1. Ta2W2MoN5 (P3m1), (0001) plane strained biaxially by +2.4%: PET-MAD-S 1.6 (machine-learned potential) mean atomic volume 10.8 Å^3/atom
2. Al2TeSe (R3m): PET-OMat-S+D3(BJ) (machine-learned potential) mean atomic volume 27.4 Å^3/atom
3. Pb2ZrTiO6 (P4mm), (001) plane strained biaxially by -3%: SevenNet-l3i5+D3(BJ) (machine-learned potential) mean atomic volume 13.9 Å^3/atom
4. In4GaP3Sb2 (R3m), (11-20) plane strained biaxially by -3%: SevenNet-0 (machine-learned potential) mean atomic volume 28.3 Å^3/atom
5. InGa2AsSb2 (I-4m2): DFT (PBEsol) mean atomic volume 28.4 Å^3/atom
6. K3Ca2SbO6 (Fddd), -2.4% uniaxial strain along [010]: DFT (PBEsol) mean atomic volume 14.6 Å^3/atom
7. MoSeS (C2/m): GFN1-xTB (tight binding) (remark: doubtful: it relaxed to a cell whose proportions differ from the given one's by over 8%) mean atomic volume 19.0 Å^3/atom
8. TiZr3O8 (I4/mmm), at 2 GPa: r2SCAN meta-GGA mean atomic volume 10.5 Å^3/atom
9. W3MoO12 (P4/mmm), +1% biaxial strain in the (110) plane: DFT-LDA mean atomic volume 13.7 Å^3/atom
10. monoclinic HfO2 (P21/c), +0.8% uniaxial strain along [010]: PET-MAD-S 1.6 (machine-learned potential) mean atomic volume 11.6 Å^3/atom; vs measured: unstrained HfO2 (P21/c): volume 11.53 Å³/atom (diffraction)
11. SnSiGe2O8 (P-1), -0.5% biaxial strain in the (001) plane: DFT (PBE) mean atomic volume 9.9 Å^3/atom
12. Hf2Ti2VN5 (I4/mmm), 8 GPa: PET-OMat-S (machine-learned potential) mean atomic volume 10.2 Å^3/atom
13. Li3Ag (Fm-3m): vdW-DF2 mean atomic volume 16.8 Å^3/atom
14. Co3NiSi8 (Cmmm), 5 GPa: optB88-vdW mean atomic volume 12.6 Å^3/atom
15. BiAsTe2 (P3m1): PBE+D3(BJ) mean atomic volume 29.5 Å^3/atom
16. coesite (SiO2), (001) plane strained biaxially by +1.5%: BKS (force field) mean atomic volume 11.8 Å^3/atom; vs measured: unstrained SiO2 (C2/c): volume 11.45 Å³/atom (diffraction)
17. Sc3CoC4 (Immm), (001) plane strained biaxially by -2%: PET-MAD-S 1.6 (machine-learned potential) mean atomic volume 10.7 Å^3/atom; vs measured: unstrained Sc3CoC4 (Immm): volume 11.11 Å³/atom (293 K, diffraction)
18. NbZrO4 (P4/nbm): DFT (PBE) mean atomic volume 11.3 Å^3/atom
19. Au4PbSnP4 (Amm2), 2 GPa: PET-MAD-S 1.6 (machine-learned potential) mean atomic volume 20.4 Å^3/atom
20. B2 AuZn (Pm-3m), 15 GPa: PET-OMat-S (machine-learned potential) mean atomic volume 14.6 Å^3/atom; vs measured: AuZn (Pm-3m) at ambient pressure: volume 15.58 Å³/atom (diffraction)
21. HfVN2F2 (Pm): DFT (PBEsol) mean atomic volume 12.2 Å^3/atom
22. CsCl-type CsBr (Pm-3m), at 4 GPa: PBE+D3(BJ) mean atomic volume 33.4 Å^3/atom
23. Mg3Cd3Sn2O8 (Pmm2): DFT (PBE) mean atomic volume 13.2 Å^3/atom
24. SnSi2O6 (C2): SevenNet-l3i5 (machine-learned potential) mean atomic volume 14.8 Å^3/atom
25. RuNiAl2 (P4/mmm): r2SCAN meta-GGA mean atomic volume 12.6 Å^3/atom
26. CdZnO2 (P3m1), ε_[0001] = -2%, uniaxial: DFT (PBEsol) mean atomic volume 13.8 Å^3/atom
27. YNbC2 (R-3m): LDA+U mean atomic volume 12.7 Å^3/atom
28. SiGe (Pmma), (010) plane strained biaxially by -1%: DFT (PBEsol) mean atomic volume 21.1 Å^3/atom
29. Ti2NiAl5 (P2), 16 GPa: r2SCAN meta-GGA mean atomic volume 13.5 Å^3/atom
30. WReS4 (P-6m2): PBE+D3(BJ) mean atomic volume 17.2 Å^3/atom
31. TiV3O8 (P2/m), 15 GPa: DFT (PBEsol) mean atomic volume 9.3 Å^3/atom
32. VTa2NbC4 (Pmm2), ε_[100] = -1.5%, uniaxial: DFT (PBEsol) mean atomic volume 10.4 Å^3/atom